Formula, Symmetry, Case, experimental value, Functional, Result
Pb2SnI6, P-3m1, "Te substituting for I (site 1 of 3), 1 in 24", -, PBE+D3(BJ), unit cell dimension a 4.498 angstrom; lattice constant c 20.93 angstrom; average distance from the dopant site to its 3 nearest neighbors 3.111 angstrom; per-atom volume change ΔV/V0 -1.242 %
GeSi4C5, Imm2, "B substituting for Si (site 1 of 2), 12.5% B", -, r²SCAN, unit cell dimension a 3.064 angstrom; b-axis length 15.39 angstrom; lattice constant c 4.365 angstrom; average distance from the dopant site to its 4 nearest neighbors 1.744 angstrom; per-atom volume change ΔV/V0 -3.224 %
corundum-type In2O3, R-3c, "Mo substituting for In, 1 in 12", -, PBE, unit cell dimension a 5.582 angstrom; lattice constant c 14.73 angstrom; average distance from the dopant site to its 6 nearest neighbors 2.102 angstrom; per-atom volume change ΔV/V0 -0.223 %
WMo3S8, Pmm2, "N substituting for S (site 1 of 4), 1 in 16", -, PBE+D3(BJ), unit cell dimension a 3.139 angstrom; b-axis length 12.02 angstrom; lattice constant c 5.439 angstrom; average distance from the dopant site to its 3 nearest neighbors 2.004 angstrom; per-atom volume change ΔV/V0 -1.313 %
ordered Sn0.25Ge0.75, "R3m, rhombohedral", "+0.5% biaxial epitaxial strain on (0001), i.e. {111} referred to the cubic parent cell", -, PBEsol, unit cell dimension a 4.191 angstrom; lattice constant c 20.45 angstrom
MoS6Se2W3, "Pm, monoclinic", -, -, PBE+D3(BJ), unit cell dimension a 5.518 angstrom; b-axis length 3.188 angstrom; lattice constant c 12.39 angstrom
AsFe2S2Sb, "P-1, triclinic", -, -, PBEsol, unit cell dimension a 5.724 angstrom; b-axis length 5.827 angstrom; lattice constant c 5.832 angstrom; mass density 6.889 g/cc; average distance from each atom to its closest neighbor 2.257 angstrom; shortest interatomic distance 2.162 angstrom
Mg2GeSiN4, P21, "Bi substituting for Mg (site 1 of 2), 1 in 8", -, r²SCAN, unit cell dimension a 5.438 angstrom; b-axis length 5.165 angstrom; lattice constant c 6.615 angstrom; average distance from the dopant site to its 4 nearest neighbors 2.450 angstrom; per-atom volume change ΔV/V0 4.181 %
ordered In0.5Ga0.5Se, "Pm, monoclinic", -, -, PBE+D3(BJ), unit cell dimension a 8.457 angstrom; b-axis length 3.891 angstrom; lattice constant c 13.52 angstrom
ZrTeSe, -, sheet, -, PBE, unit cell dimension a 3.879 angstrom; average distance from each atom to its closest neighbor 2.770 angstrom; height difference Δz between the highest and lowest atoms 3.381 angstrom; avg. distance from Te to its 3 NNs 2.933 angstrom
2H-silver indium oxide, -, "Pb replacing In, 1 of 8 replaced", -, PBE, unit cell dimension a 3.367 angstrom; lattice constant c 12.79 angstrom; average distance from the dopant site to its 6 nearest neighbors 2.294 angstrom; per-atom volume change ΔV/V0 2.156 %
CMgNi3, "Pm-3m, cubic", -, a = 3.812 Å (powder), PBEsol, unit cell dimension a 3.773 angstrom
fluorite-type strontium chloride, "Fm-3m, cubic", -, "a = 6.977 Å (fluorite type), density 3.052 g/cm³ (fluorite, 300 K, X-ray density)", r²SCAN, unit cell dimension a 6.994 angstrom; mass density 3.077 g/cc; average distance from each atom to its closest neighbor 3.029 angstrom; shortest interatomic distance 3.029 angstrom
O4PbSn3, -, "Sb replacing Pb in a sheet, 1 of 4 replaced", -, PBEsol, unit cell dimension a 5.411 angstrom; height difference Δz between the highest and lowest atoms 2.612 angstrom; average distance from the dopant site to its 4 nearest neighbors 2.090 angstrom; relative change in area per atom 0.262 %
YNbN2S, P-6m2, -, -, PBEsol, unit cell dimension a 3.637 angstrom; lattice constant c 12.63 angstrom; mass density 5.553 g/cc; average distance from each atom to its closest neighbor 2.181 angstrom; shortest interatomic distance 1.889 angstrom
Co2FeNiPt4, "P-4m2, tetragonal", -, -, PBE, unit cell dimension a 3.796 angstrom; lattice constant c 7.538 angstrom; mass density 15.48 g/cc; average distance from each atom to its closest neighbor 2.609 angstrom; avg. distance from Ni to its 12 NNs 2.622 angstrom; avg. distance from Co to its 12 NNs 2.679 angstrom